- Y2Te5O13 [P-1, no. 2]: DFT-r2SCAN net magnetic moment μ 0.00 Bohr magnetons per atom
- yttrium iridium oxide (Y3IrO) [Cmcm, no. 63], interstitial N (N_{i}): DFT-r2SCAN total magnetic moment of the cell with one extra N atom relative to the pristine cell 0.00 μ_B
- orthorhombic InS [Pnnm]: HSEsol theoretical minimum vertical gap between the valence and conduction bands 2.48 eV, crystallographic density Dx 5.18 g cm⁻³, energy above the lowest-energy combination of other phases -42 meV atom⁻¹ [measured: smallest direct gap = 2.58 eV (orthorhombic, single crystal, 10 K, optical absorption), density = 5.2 g/cm³ (orthorhombic, 298 K)]
- Ag16Hg7TiSn8Se8S24 [Cm, no. 8]: DFT-HSE06 theoretical bandgap 0.00 eV